DFT results

Task: estimate the r2SCAN+D3(BJ) result for a free-standing 2D crystal of epsilon-GaTe (1L).
Answer: cleavage energy 0.25 J m⁻²

Task: estimate the PBEsol0 result for MgSSeZn (I212121) (remark: doubtful: it includes the strain energy of another functional's geometry).
Answer: excess enthalpy over a mechanical mixture of P-4m2 Zn2SSe and P-4m2 Mg2SSe 9.183 meV atom⁻¹

Q: What does GGA-PBEsol give for WTeMo2O12 (Cm)?
A: The ΔH_f is -1.76 eV per atom.

Q: What does GGA-PBEsol give for TiVO4 (titanium vanadium oxide) (P-421m)?
A: The elastic stiffness coefficient c13 is 161.1 GPa, the elastic stiffness coefficient c33 is 458.0 GPa, the elastic stiffness coefficient c44 is 119.2 GPa and the maximum local spin moment is 0.720 μB.

Task: estimate the r²SCAN result for Ag-site Hg (9-fold site) in RbAg4In6 intermetallic (P-6m2) (with 8.33% mercury).
Answer: density of states N(E) averaged over approximately E_F ± 0.4 eV 0.328 states/eV per atom

Task: estimate the GGA-PBEsol result for a neutral vacancy on the Ni sublattice in B20 NiSi (P213) (32-atom host supercell).
Answer: density of states N(E) averaged over approximately E_F ± 0.4 eV 0.375 states/eV per atom

Q: What does GGA-PBEsol give for a neutral Si interstitial in GeO4Si (C2221) (24-atom host supercell)?
A: The maximum host-atom displacement is 0.810 Å.

Q: What does HSE06 give for β-N4Si3?
A: The calculated max. energy gap near E_F is 5.712 eV and the calculated energy gap between occupied and unoccupied states is 5.712 eV.
When N4Si3 (amorphous) is measured, the band gap is 5.0 eV (298 K).

Q: What does GGA-PBEsol give for a (10-10)-oriented surface of MgCo2 intermetallic (P63/mmc) (slab thickness = 8.2 Å)?
A: The magnetization M is 0.95 Bohr magnetons per atom.

Task: estimate the PET-MAD-S 1.6 (machine-learned potential) result for the (1 1 0) CsCl-type AgSc surface (slab thickness = 14.4 Å).
Answer: specific surface energy 1.30 J m⁻²

Task: estimate the r²SCAN result for the (11-20) surface of Pb4SnTe5 (R-3m) (9.1 Å film).
Answer: electron affinity (EA) 3.77 eV

Task: estimate the r²SCAN result for MgZnTe2 (P3m1).
Answer: lattice parameter a 4.431 Å, c 7.333 Å, density 4.593 g cm⁻³, ⟨d_NN⟩ 2.690 Å and mean nearest-neighbour (NN) distance of zinc for a coordination number of 4 2.686 Å

Q: What does MACE-MPA-0 (machine-learned potential) give for AsNbSi (P4/nmm)?
A: The ΔH_f is -0.61 eV per atom.

Q: What does GGA-PBEsol give for a neutral vacancy on the In sublattice (site 1 of 3) in YSc2In3N6 (yttrium scandium indium nitride) (P3m1) (36-atom host supercell)?
A: The mean radial displacement of the defect's first coordination shell (positive outward) is 0.158 Å and the maximum host-atom displacement is 0.188 Å.

Task: estimate the MACE-MPA-0 (machine-learned potential) result for Pt-site Au (next to 4 Bi, 3 Lu and 1 Sc) in LuScPt2Bi2 intermetallic (R3m) (1 out of 8).
Answer: substitution energy 1.24 eV

Task: estimate the SevenNet-0 (machine-learned potential) result for Se-site I (next to 3 Ta) in TaWSe4 (tantalum tungsten selenide) (P-6m2) (1 out of 16) (remark: doubtful: it includes the strain energy of another functional's geometry).
Answer: substitution energy 0.62 eV

Q: What does AM05 give for the (11-20) C2NbSi surface (R3m) (slab thickness = 8.0 Å)?
A: The density of states N(E) averaged over approximately E_F ± 0.2 eV is 0.293 states/eV per atom.

Q: What does PBE+D3 give for neutral antisite Ga on the P sublattice in Ga3P2Sb (I-4m2) (30-atom simulation cell, with respect to the elemental phases) (remark: doubtful: it includes the strain energy of another functional's geometry)?
A: The ΔE_f is 1.80 eV.

Task: estimate the GGA-PBEsol result for PtNi2 intermetallic (Immm).
Answer: magnetization M 0.56 Bohr magnetons per atom

Q: What does MACE-MPA-0 (machine-learned potential) give for the (0 0 1) CN2Ti3 surface (Immm) (slab thickness = 4.5 Å)?
A: The specific surface energy is 3.00 J m⁻².

Q: What does GGA-PBEsol give for a (0 0 1)-oriented surface of SnS2 (tin sulfide) (Fd-3m) (slab thickness = 7.8 Å)?
A: The electron affinity (EA) is 4.98 eV.
Experimentally, SnS2 (2H polytype, hexagonal layered, P-3m1) has an electron affinity of 4.16 eV (single crystal, (001) face, 300 K, IPES and XPS secondary electron cut-off).

Task: estimate the MACE-MPA-0 (machine-learned potential) result for W substituting for Mo (site 1 of 2) in TaNbMo2P4 (Amm2) (1 in 6).
Answer: substitution energy 0.42 eV

Q: What does GGA-PBE give for Pt-site Sb in LiPtF6 (lithium platinum fluoride) (R-3) (1 out of 4)?
A: The substitution energy is -6.48 eV.

Task: estimate the LDA result for the (11-20) As2BIn surface (R3m) (slab thickness = 5.7 Å).
Answer: ⟨d_NN⟩ 2.127 Å, vertical distance between the film's topmost and bottommost nuclei 4.497 Å and shortest nearest-neighbor distance 1.779 Å